Simulation summary

Formula & Space group & Case & experiment & Functional & Remark & Result \\
\hline
monoclinic P2Se3 & P2_1/m & - & - & DFT-PBEsol & - & K0 24 GPa \\
LaBrClI & Pm & +1.12% shear strain between [100] and [010] & - & DSH & - & computed min. direct gap 4.764 eV \\
rhombohedral CuHfO3 & R3c & - & - & r2SCAN+rVV10 & - & V/N 11.2 Å^3/atom \\
Rb2InH5 & I4mm & - & - & DFT-PBEsol & - & V/N 19.4 Å^3/atom \\
YAuO2 & P63/mmc & - & - & M08-SO & - & computed min. direct gap 5.967 eV \\
monoclinic RbVBr6 & C2/m & - & - & DFT-PBEsol & - & enthalpy of formation -1.07 eV atom⁻¹ \\
elpasolite Cs2AgBiBr6 & - & +1% equibiaxial strain in (001) & - & DFT-PBEsol & - & V/N 35.4 Å^3/atom \\
cubic V6CuAu & Pm-3 & - & - & DFT-PBEsol & - & K0 203 GPa \\
monoclinic CaSb2O6 & C2/m & - & CaSb2O6 (P-31m): volume 13.27 Å³/atom (294 K, diffraction) & DFT-PBEsol & - & V/N 14.1 Å^3/atom \\
BiSb3SeTe5 & Pm & - & - & HSE06+D3(BJ) & - & computed E_gap 0.15 eV \\
tetragonal CsRbLi2Te2 & P4mm & - & - & hybrid DFT (HSE06) & - & V/N 34.2 Å^3/atom \\
hexagonal WMoVC3 & P-6 & - & - & PET-OMat-S (machine-learned potential) & - & enthalpy of formation -0.21 eV atom⁻¹ \\
rhombohedral KRb2ScCl6 & R-3 & - & - & DFT-PBEsol & doubtful & hole effective mass (harmonic mean over directions) 4.217 m0 \\
MgHfPd2 & Fm-3m & - & - & optB88-vdW & - & electronic density of states near the Fermi level (within about 0.2 eV) 0.600 states/eV per atom; average band velocity magnitude at EF 5.999 10⁵ m/s \\
Na2LiTlI4 & Cmmm & - & - & r2SCAN+D3(BJ) & - & enthalpy of formation -1.45 eV atom⁻¹ \\
tetragonal Pd3CuZn2 & P4/mmm & - & - & LAK & - & electronic density of states near the Fermi level (within about 0.2 eV) 0.283 states/eV per atom \\
BAlAs2 & Pmm2 & - & - & DFT (r2SCAN) & without LO-TO splitting & highest phonon wavenumber at q = 0 (without LO–TO splitting) 620 cm-1 \\
hexagonal LaRhAs & P6_3/mmc & - & - & hybrid DFT (HSE06) & - & computed E_gap 0.00 eV \\
2H-YCuO2 & - & - & - & DFT (r2SCAN) & - & enthalpy of formation -2.60 eV atom⁻¹ \\
orthorhombic CsSnH & Ama2 & - & - & hybrid DFT (HSE06) & - & enthalpy of formation -0.20 eV atom⁻¹ \\
tetragonal CdHg2Zn2Se5 & I-4m2 & -2% equibiaxial strain in (001) & - & CAM-B3LYP & - & computed E_gap 3.22 eV \\
orthorhombic Ba2Au & Amm2 & - & - & DFT (LDA) & - & V/N 39.3 Å^3/atom \\
TaTi2SiC4 & P3m1 & at 4.5 GPa & - & TPSS & - & electronic density of states near the Fermi level (within about 0.2 eV) 0.459 states/eV per atom \\
rhombohedral LiAg & R-3m & - & - & RPA@r2SCAN & - & enthalpy of formation -0.10 eV atom⁻¹ \\